Simulation summary

With LDA, we obtain for ordered Sn0.4Si0.6 (Cm) ((001) biaxial strain, ε = +1%) a total energy per atom referenced to zero strain of 1.922 meV per atom and an average in-plane stress (σxx + σyy)/2 (tensile > 0) of 1.208 GPa.
Calculations on rock-salt PY (Fm-3m) with PBEsol yield a volume of 22.0 Å³/atom. Measurements on it find a volume of 22.69 Å³/atom (diffraction).
With PBE, we obtain for AuCuSn2 (Pmma) (+3% uniaxial strain along [010]) a longest center-to-vertex distance in the Au coordination polyhedron of 2.948 Å and a mean transverse strain ε_trans of -1.189 %.
With MACE-MPA-0 (machine-learned potential), we obtain for AlFeLa2O6 (P4/mmm) a lowest optical phonon frequency at Γ (imaginary shown as negative) of 47.76 cm⁻¹.
Calculations on ordered Pb3Cd0.5Zn0.5Se4 (P2/m) ((001) biaxial strain, ε = -1.5%) with PBE yield a total energy per atom referenced to zero strain of 2.484 meV per atom and an average in-plane stress (σxx + σyy)/2 (tensile > 0) of -0.943 GPa.
Calculations on C3NNb4 (Pm-3m) with PBEsol (remark: doubtful) yield a density of states N(E) averaged over approximately EF ± 0.2 eV of 0.367 states/eV per atom.
With PBEsol, we obtain for ordered AgTa0.5Nb0.5O3 (R3) a conduction-band effective mass of 0.83 m_e.
With LDA, we obtain for Al3CuHf2 (Cm) a computed bandgap energy of 0.00 eV.
Calculations on cubic GeTe (Fm-3m) with LAK yield a computed bandgap energy of 0.21 eV. As measured, GeTe (amorphous) has an optical gap of 0.7 eV (298 K, Tauc gap).
With LDA, we obtain for spinel Co3S4 a density of states N(E) averaged over approximately EF ± 0.4 eV of 0.578 states/eV per atom.
With PBE, we obtain for Co6Ge6Zr (P6/mmm) (biaxially strained by +3% in the (0001) plane, cell otherwise fixed) a density of states N(E) averaged over approximately EF ± 0.4 eV of 0.828 states/eV per atom, a total energy per atom referenced to zero strain of 24.66 meV per atom and an average in-plane stress (σxx + σyy)/2 (tensile > 0) of 9.439 GPa.
With PBEsol, we obtain for Ga2InLuO6 (P-3m1) ((0001) biaxial strain, ε = -2%) (remark: doubtful) a computed minimum direct band gap of 2.302 eV.
With SevenNet-0 (machine-learned potential), we obtain for TaNbC2 (Imma) a polycrystalline transverse sound velocity of 3.497 km/s and a ΘD (elastic) of 518.2 K.
Calculations on MgHg2PbS4 (P3m1) with MACE-MPA-0+D3(BJ) (machine-learned potential) yield a ΔEf of -0.55 eV/atom.
Calculations on S (P3121) with r2SCAN (remark: doubtful) yield a cell length a of 4.657 Å.
With r2SCAN, we obtain for Al2GaN6Sc3 (Amm2) ((100) biaxial strain, ε = +1.2%) a longest center-to-vertex distance in the Sc coordination polyhedron of 2.237 Å and an out-of-plane strain normal to (100) of -0.884 %.
With PBEsol, we obtain for ordered Sn0.5Ge0.25Si0.25O2 (P2/m) ((001) biaxial strain, ε = +3%) a cell length a of 4.681 Å, a b lattice parameter of 3.099 Å, a c-axis lattice parameter of 8.800 Å, a crystallographic density Dx of 6.065 g/cm³, an average nearest-neighbor distance ⟨dNN⟩ of 1.898 Å and a shortest O–neighbor distance in the first coordination shell of 1.752 Å.
Calculations on Mg2TiSiO6 (R3) (+1% uniaxial strain along [0001]) with rigid-ion Morse (force field) yield a lowest optical phonon frequency at Γ (imaginary shown as negative) of 194.7 cm⁻¹.
Calculations on AlSnZn6 (R-3m) with PBE yield a density of states N(E) averaged over approximately EF ± 0.2 eV of 0.360 states/eV per atom.
Calculations on N2RuZr (R-3m) (+3.6% [0001]/[1-100] shear strain) with BLYP yield a lowest optical phonon frequency at Γ (imaginary shown as negative) of -43.07 cm⁻¹.
Calculations on Sr2AgAuP2 (P-6m2) with PET-OMat-S (machine-learned potential) yield a volume of 23.7 Å³/atom.
With r2SCAN, we obtain for antifluorite Mg2Ge (Fm-3m) a Poisson's ratio (Voigt–Reuss–Hill average) of 0.160, a longitudinal sound velocity vl (polycrystalline) of 6.263 km/s, a polycrystalline transverse sound velocity of 3.983 km/s and a ΘD (elastic) of 468.3 K. Experimentally, Mg2Ge (Fm-3m) has a Debye temperature of 492 K (single crystal, from elastic constants).
With r2SCAN, we obtain for Ba2GaO6P (Pmm2) (remark: doubtful) a mh* (harmonic average over directions) of 2.683 m_e.
Calculations on CsSb2Se4 (P-1) ((001) biaxial strain, ε = +2%) with MACE-MPA-0+D3(BJ) (machine-learned potential) yield a volume of 31.2 Å³/atom.
With PET-OMAD-S (machine-learned potential), we obtain for ordered In0.5Ga0.5BN2 (P3m1) a C44 of 102.8 GPa, a Poisson's ratio (Voigt–Reuss–Hill average) of 0.339, a longitudinal sound velocity vl (polycrystalline) of 7.449 km/s, a polycrystalline transverse sound velocity of 3.676 km/s and a ΘD (elastic) of 581.2 K.
Calculations on Al2CS (P3m1) with LDA yield a conduction-band effective mass of 0.37 m_e.
Calculations on O3SrTi (P63/mmc) with PBEsol yield a computed bandgap energy of 1.78 eV. In experiments on O3SrTi (perovskite), the band gap is 3.2 eV (indirect, approximate).
Calculations on Cu5NiSn2 (Amm2) with PET-OMat-S (machine-learned potential) yield a bulk elastic modulus of 114 GPa.
Calculations on Bi2CaMg2 (P-3m1) ([1-100] axis strained uniaxially by -0.5%) with PBEsol yield a computed bandgap energy of 0.52 eV.
Calculations on HfSn2SiO8 (Pmmm) (+2% biaxial strain in the (001) plane) with SevenNet-0 (machine-learned potential) yield a volume of 11.9 Å³/atom.
Calculations on NbTi3Si2Ge2 (Pm) (+3% biaxial strain in the (001) plane) with PET-MAD-S 1.6 (machine-learned potential) yield a total energy per atom referenced to zero strain of 17.83 meV per atom and an average in-plane stress (σxx + σyy)/2 (tensile > 0) of 5.531 GPa.
With rev-vdW-DF2, we obtain for Ti2WMoS8 (P3m1) (+2.4% shear strain between [1-100] and [11-20]) a density of states N(E) averaged over approximately EF ± 0.4 eV of 0.199 states/eV per atom, a total energy per atom referenced to zero strain of 2.121 meV per atom and a shear stress component of 1.562 GPa.